- LaAg8Al4 (space group I4/mmm): r2SCAN calculated bandgap 0.00 eV
- 2H-molybdenum diselenide: G0W0 with spin-orbit coupling calculated bandgap 1.34 eV; vs observed: band gap = 1.1 eV (indirect)
- Ca2HfO4 (space group Pbam): an optimally tuned hybrid with spin-orbit coupling calculated bandgap 6.45 eV
- beta-gallium(III) selenide: HSE06 calculated bandgap 2.10 eV; vs observed: band gap = 1.96 eV (β, 300 K, indirect, electroabsorption)
- AgCu2SbTe4 (space group I-42m): r2SCANh calculated bandgap 0.18 eV
- Zr2N2S (space group P63/mmc): HSE06 calculated bandgap 1.43 eV; vs observed: Zr2N2S (P63/mmc): optical gap = 2.9 eV (film, nanostructure, 99 nm, ellipsometry)
- SrCaGe (space group Pnma): HSEsol calculated bandgap 0.82 eV
- Ca2InPN4 (space group P21), start: r²SCAN: GW (G0W0@r2SCAN) calculated bandgap 3.19 eV
- CdZn3O4 (space group P-43m): HSE06 calculated bandgap 1.91 eV; vs observed: CdZn3O4 (alloy, P63mc): band gap = 2.46 eV (film, near-band-edge luminescence)
- Y3AgN (space group Imma): HSE06 calculated bandgap 0.00 eV
- RbAgPS3 (space group C2/m): HSE06 calculated bandgap 2.83 eV
- Mo3Sb2O12 (space group P21/c): HSE06 calculated bandgap 3.85 eV
- BiHgO3 (space group R3): r2SCAN calculated bandgap 1.02 eV
- NaTeF5 (space group Pnma): HSE06 calculated bandgap 6.88 eV
- Mo4O4(PO4)5 (space group Cc): HSE06 calculated bandgap 0.98 eV
- HgCd2Se3 (space group Cc): r2SCAN+rVV10 calculated bandgap 0.43 eV